Simulation summary

| compound | space group | method | remark | result | expt. |
|---|---|---|---|---|---|
| AgCuCl2 | P4/mmm | SevenNet-l3i5 (machine-learned potential) | - | shear modulus (Hill average) 6.95 GPa; Young's modulus (Hill average) 19.94 GPa; elastic constant C11 60.92 GPa; elastic constant C12 46.85 GPa; elastic constant C13 47.80 GPa; elastic constant C33 59.00 GPa | - |
| Sn₄C₃Ge | P-4m2 | PET-OMAD-S (machine-learned potential) | - | shear modulus (Hill average) 48.44 GPa; Young's modulus (Hill average) 125.0 GPa; elastic constant C11 161.5 GPa; elastic constant C12 57.47 GPa; elastic constant C13 77.78 GPa; elastic constant C33 145.3 GPa | - |
| elpasolite Cs₂NaInF₆ | - | LDA | - | shear modulus (Hill average) 27.83 GPa; Young's modulus (Hill average) 71.15 GPa; elastic constant C11 97.78 GPa; elastic constant C12 31.36 GPa; elastic constant C44 24.73 GPa | - |
| NaCl-type lanthanum monosulfide | - | PET-OMAD-S (machine-learned potential) | - | shear modulus (Hill average) 29.35 GPa; Young's modulus (Hill average) 80.32 GPa; elastic constant C11 200.1 GPa; elastic constant C12 52.28 GPa; elastic constant C44 14.02 GPa; Poisson's ratio (Hill average) 0.368 | - |
| manganese nickel nitride | P-4m2 | SevenNet-l3i5 (machine-learned potential) | doubtful | shear modulus (Hill average) 37.94 GPa; Young's modulus (Hill average) 104.4 GPa; Poisson's ratio (Hill average) 0.376; longitudinal speed of sound in a polycrystal 5.236 km/s; transverse speed of sound in a polycrystal 2.331 km/s; elastic Debye temperature 349.0 K | - |
| Mg₂TiSiO₆ | Cm | PBEsol | - | shear modulus (Hill average) 62.19 GPa; Young's modulus (Hill average) 158.5 GPa; Poisson's ratio (Hill average) 0.274; longitudinal speed of sound in a polycrystal 7.688 km/s; transverse speed of sound in a polycrystal 4.287 km/s | - |
| wurtzite zinc selenide | P6₃mc | LDA | - | shear modulus (Hill average) 25.00 GPa; Young's modulus (Hill average) 67.85 GPa; elastic constant C11 112.4 GPa; elastic constant C12 66.89 GPa; elastic constant C13 53.84 GPa | ZnSe (F-43m): shear modulus 28.9 GPa (polycrystal, ultrasonic pulse-echo overlap), Young's modulus 70.9 GPa |
| GaAl₃AsSb₃ | Cm | PET-MAD-S 1.6 (machine-learned potential) | - | shear modulus (Hill average) 30.06 GPa; Young's modulus (Hill average) 76.03 GPa; Poisson's ratio (Hill average) 0.265; Vickers hardness (empirical estimate) 4.539 GPa; longitudinal speed of sound in a polycrystal 4.604 km/s; transverse speed of sound in a polycrystal 2.604 km/s | - |